Calculated properties

rock-salt ScN [Fm-3m], +1.5% biaxial strain in the (001) plane by DFT-PBEsol (remark: without LO-TO splitting) => maximum zone-center phonon frequency (no LO-TO splitting) 334 cm⁻¹ [expt.: ScN (Fm-3m): highest zone-centre phonon = 340.7 cm⁻¹ (film, spectroscopic ellipsometry)]
trigonal HgCu₂ [P3̄m1] by LAK (remark: doubtful: it includes the strain energy of another functional's geometry) => E_f 0.4 eV per atom
monoclinic TiTa₂NbC₄ [C2/m], +1% uniaxial strain along [100] by DFT-r2SCAN => density of states N(E) averaged over approximately E_F ± 0.2 eV 0.311 states/eV per atom, energy relative to the unstrained structure 1.693 meV atom⁻¹, uniaxial stress σ (positive in tension) 4.927 GPa
orthorhombic Fe₂CoPtNi₄ [Pmm2], +4.5% uniaxial strain along [010], other dimensions held by DFT-PBEsol => mean nearest-neighbour (NN) spacing 2.471 Å, d_min(Pt–first shell) 2.557 Å, longest Pt–neighbour distance in the first coordination sphere 2.620 Å
tetragonal LiNd₂AgSb₄ [P4̄m2] by DFT-PBE => E_f -0.8 eV per atom
hexagonal lutetium (Lu) [P6₃/mmc] by MS2 => density of states N(E) averaged over approximately E_F ± 0.2 eV 1.552 states/eV per atom, mean carrier speed at the Fermi energy 3.263 10⁵ m/s
WZ gallium(III) arsenide, -2.4% biaxial strain in the (0001) plane by PBE+D3(BJ) => volume 22 Å^3/atom [expt.: unstrained GaAs (F-43m): volume = 22.59 Å³/atom (diffraction)]
rhombohedral Cd₂GaIn₃O₈ [R3̄m] by rSCAN (remark: doubtful: it includes the strain energy of another functional's geometry) => E_f -1.8 eV per atom
3R-calcium digermanide by DFT-PBEsol => crystallographic density D_x 4.383 g cm⁻³, mean nearest-neighbour (NN) spacing 2.711 Å, lattice parameter along the a axis 3.948 Å, unit-cell parameter c 15.60 Å, average Ge-site bond length (3 nearest neighbors) 2.535 Å
orthorhombic HFeSe₂ [Pnnm] by TPSS => total magnetic moment per atom 0.2 μ_B/atom
NbWS₄, two-dimensional crystal, +1.6% biaxial strain in its plane by MACE-MPA-0 (machine-learned potential) => lowest optical phonon frequency at Γ (imaginary shown as negative) 98.43 cm⁻¹
orthorhombic Ti₃Nb [Amm2] by PET-OMAD-S (machine-learned potential) => volume 17 Å^3/atom
hexagonal TaNbC₂ [P6̄m2], -1.6% biaxial strain in the (0001) plane by PET-OMat-S (machine-learned potential) (remark: without LO-TO splitting) => maximum zone-center phonon frequency (no LO-TO splitting) 663 cm⁻¹
tetragonal MgCu₂Se₂ [P4̄m2] by PBE+D3(BJ) (remark: doubtful) => C44 5.35 GPa, ν_VRH 0.417, aggregate compressional wave velocity V_P 4.157 km s⁻¹, v_t (polycrystal) 1.565 km s⁻¹, elastic Debye temperature θ_D 196.9 K
orthorhombic BaMgS₂O₇ [Ama2] by DFT-PBE => volume 13 Å^3/atom
trigonal MgZn₃O₄ [P3m1], +1% uniaxial strain along [0001] by DFT-PBEsol => energy relative to the unstrained structure 0.443 meV atom⁻¹, uniaxial stress σ (positive in tension) 1.329 GPa